First-principles data

Sr₃O₆S (Cmc2₁) | HSE06 | calculated min. direct gap: 4.06 eV | calculated energy gap including spin-orbit interaction: 4.06 eV | ρ: 3.75 g/cm^3 | energy relative to the most stable decomposition products: 88 meV/atom
W₂ZnK₃O₉ (Cmme) | r²SCAN+U | calculated min. direct gap: 1.68 eV
SnO₂ (Pnma) | r²SCAN+rVV10 | mean atomic volume: 12.5 Å³/atom; vs experiment: SnO2 (P42/mnm): volume 11.91 Å³/atom (diffraction)
HgTe (Pmma) | r²SCAN | magnetic moment: 0.00 Bohr magnetons per atom
CaLiAs (Pnma) | r²SCAN+rVV10 | formation enthalpy: -1.24 eV atom⁻¹
AlLiSi₂As₄ (I-4) | r²SCAN | calculated E_gap: 1.45 eV
PtIrNi₂ (P4/mmm) | r²SCAN | largest atom-resolved magnetic moment: 0.81 Bohr magnetons | magnetisation μ0M: 0.00 T | magnitude of the spin polarisation of the Fermi-level density of states: 0.00 % | ferromagnetic stabilization energy relative to the lowest competing magnetic order: -34 meV per magnetic atom
CsNi2Te3 (R-3m), compare: mixture | RPBE against the same mixture relaxed again | RPBE reaction energy for formation from the competing phases: -14 meV/atom
CrTi₃C₄ (P6₃/mmc) | r²SCAN | largest atom-resolved magnetic moment: 0.73 Bohr magnetons | magnetisation μ0M: 0.00 T | magnitude of the spin polarisation of the Fermi-level density of states: 0.00 % | ferromagnetic stabilization energy relative to the lowest competing magnetic order: -20.7 meV per magnetic atom
GaScS₃ (Pnma) | r²SCAN+rVV10 | G: 22 GPa | modulus of elasticity: 55 GPa
Pt₅RhGe₂ (Cm) | r²SCAN | ρ: 16.84 g/cm^3 | energy relative to the most stable decomposition products: 25 meV/atom | total DOS at the Fermi energy: 0.69 per eV per atom
La₄N₂S₃ (Pnnm) | HSE06 | calculated min. direct gap: 2.54 eV
Rh₄LaCsAs₄ (P4/mmm) | r²SCAN (remark: the magnetic order is undecided) | magnetic moment: 0.03 Bohr magnetons per atom
SnCa₂AsS₆O₂₄ (R3) | r²SCANh | formation enthalpy: -1.70 eV atom⁻¹
TaTi₇Mg₃₁CuN₃₂ (P1) | r²SCANh | calculated energy gap including spin-orbit interaction: 1.61 eV | ρ: 3.47 g/cm^3 | energy relative to the most stable decomposition products: 62 meV/atom
(13-1)-oriented Ta₅TiC₂N surface (Cm) | r²SCAN | E_surf: 2.49 J m⁻²
Ra3Ta4O12 (Im-3m) | r²SCAN | magnetic moment: 0.00 Bohr magnetons per atom
BaSi5PN9 (Cm) | r²SCAN | bulk modulus: 184 GPa
Ti₅CaO₁₁ (Pnma) | HSE06 | calculated min. direct gap: 4.50 eV
Y₂TiAs₄F₃₀ (C2/m) | r²SCAN | ρ: 3.63 g/cm^3 | cohesive energy (E_coh): 4.27 eV atom⁻¹
Ni₃Nb₂Si Laves phase | PBEsol | mean atomic volume: 12.7 Å³/atom
BaSe₂ (C2/c) | r²SCAN+rVV10 | ⟨γ⟩_Wulff: 0.42 J m⁻² | Wulff area fraction of the main facet family: 55 % | degree of flatness of the equilibrium particle shape: 1.24 | elongation ratio of the Wulff shape: 1.04 | Wulff crystal sphericity: 0.84 | E_f of a 5 nm nanoparticle: -1.508 eV atom⁻¹
Zr₂CsOTe₂ (P4/mmm) | r²SCAN+rVV10 | G: 29 GPa | modulus of elasticity: 74 GPa
Lu2Y2C3 (Cmmm) | r²SCAN+rVV10 (remark: the magnetic order is undecided) | largest atom-resolved magnetic moment: 0.05 Bohr magnetons | magnetisation μ0M: 0.08 T | magnitude of the spin polarisation of the Fermi-level density of states: 46 %
V₃Sr₂Ba₃O₁₃ (P-3) | r²SCAN | calculated min. direct gap: 2.44 eV
(001)-oriented GaZn₂S₃I surface (Pnma) | r²SCAN+rVV10 | ionization energy: 6.57 eV
(100)-oriented CoFeSi₂ surface (P2₁) | r²SCAN (remark: on (100), next to Co) | energy barrier for H₂ dissociation from the molecularly adsorbed state (r²SCAN): 0.15 eV | DFT-r2SCAN transition-state energy for bond cleavage in H₂: -0.54 eV | EFS(H₂ dissociation, adjacent fragments, r²SCAN): -0.61 eV
Hf₆YbO₁₀N₂ (P1) | r²SCAN | ρ: 10.26 g/cm^3 | energy relative to the most stable decomposition products: 38 meV/atom | cohesive energy (E_coh): 7.49 eV atom⁻¹
BeIrTi₂ (F-43m) | r²SCAN | ρ: 9.04 g/cm^3 | total DOS at the Fermi energy: 0.943 per eV per atom
LaO (Cm) | r²SCAN+rVV10 (remark: the magnetic order is undecided) | magnetic moment: 0.02 Bohr magnetons per atom
paraelectric NbLiO₃ | r²SCAN | formation enthalpy: -2.76 eV atom⁻¹; vs experiment: NbLiO3 (R3c): formation enthalpy -1338 kJ/mol
β-PbO (Pbcm) | HSE06 | calculated E_gap: 2.95 eV; vs experiment: band gap 2.7 eV (β-PbO massicot, orthorhombic)